Calculated properties

compound, space group, system, theory, V/N [Å³/atom], observed
V2CSi, #166, -, GGA-PBEsol, 11.2, -
HfSSe, #160, uniaxial strain ε = -1% along [1-100], PET-MAD-S 1.6 (machine-learned potential), 24.3, -
WAl5, #182, uniaxial strain ε = +1.6% along [0001], r²SCAN, 15.2, -
CaMnZn, #129, -, PET-OMat-S (machine-learned potential), 21.5, -
hcp Mg, #194, biaxially strained by +3% in the (10-10) plane, PBE+D3(BJ), 22.5, unstrained Mg (P63/mmc): volume = 23.79 Å³/atom (diffraction)
Cu2Ga2SSe3, P3m1, -, PBE+D3(BJ), 20.5, -
Cs2Tl2Br3Cl3, #42, -, r²SCAN, 37.4, -
Mg4SSe3, #160, -, GGA-PBEsol, 25.2, -
HfZrN2, #59, biaxially strained by +2% in the (001) plane, GGA-PBE, 12.3, -
TaW, #65, -, GGA-PBE, 17.0, -
GeSnO3, #38, pressurized to 2.5 GPa, PET-OMat-S (machine-learned potential), 13.6, -
AlBNAs, P-6m2, -, LDA, 16.4, -
BN, Fm-3m, -, GGA-PBEsol, 5.3, BN (F-43m): volume = 5.91 Å³/atom (diffraction)
CaCu5-type YCu5, P6/mmm, -, GGA-PBEsol, 14.4, volume = 14.81 Å³/atom (diffraction)
Sn3SiGe4, #156, biaxially strained by +1.5% in the (0001) plane, GFN1-xTB (tight binding), 27.5, -
RuCo3Si8, #166, uniaxial strain ε = -1.2% along [1-100], PET-OMat-S (machine-learned potential), 13.4, -